We ran r2SCAN on AuGeAs₂ (space group No. 12) (at 20 GPa) and found that its theoretical Eg is 0.00 eV.

We ran r2SCAN+D4 on calcium indate (space group No. 63) (+0.5% biaxial strain in the (100) plane) and found that its theoretical Eg is 2.36 eV. When unstrained CaIn2O4 (orthorhombic, Pnma) is measured, the band gap is 3.88 eV (powder, diffuse reflectance).

We ran PET-OMAD-S+D3(BJ) (machine-learned potential) on BaAu₂O₄ (space group No. 88) (-1.2% uniaxial strain along [001]) and found that its strain energy is 1.086 meV/atom and its uniaxial stress (tension positive) is -1.910 GPa.

When Cd₂In₂O₅ (space group No. 160) is calculated with HSE06, the atomic volume is 14.6 Å3/atom.

We ran PBEsol on Zr5W (space group C2/m) (remark: without LO-TO splitting) and found that its highest optical phonon frequency at Γ is 198 1/cm.

When BaMg2AgZn (space group I4mm) is calculated with PBEsol, the DOS within ~0.2 eV of EF is 0.704 states/eV per atom, the GH is 9.34 GPa, the modulus of elasticity (Hill average) is 25.91 GPa, the stiffness matrix element C11 is 41.64 GPa, the stiffness matrix element C12 is 37.06 GPa and the stiffness matrix element C13 is 34.44 GPa.

When zircon-type LuVO4 (space group I41/amd) (at 6 GPa) is calculated with r2SCAN, the unit-cell edge length a is 6.920 Å, the lattice parameter c is 6.159 Å, the density ρ is 6.529 g/cc, the avg. NN distance rNN is 1.780 Å and the avg. NN distance at the Lu site (8 neighbors) is 2.294 Å. Measurements on LuVO4 (zircon type, I41/amd) at ambient pressure find a = 7.024, c = 6.232 Å. Measurements on LuVO4 (zircon-type, I41/amd) find a density of 6.266 g/cm³ (single crystal, 296 K, X-ray density, single-crystal X-ray diffraction).

We ran OFR2 on La₂PdAl₆ (space group No. 164) and found that its DOS within ~0.2 eV of EF is 0.594 states/eV per atom.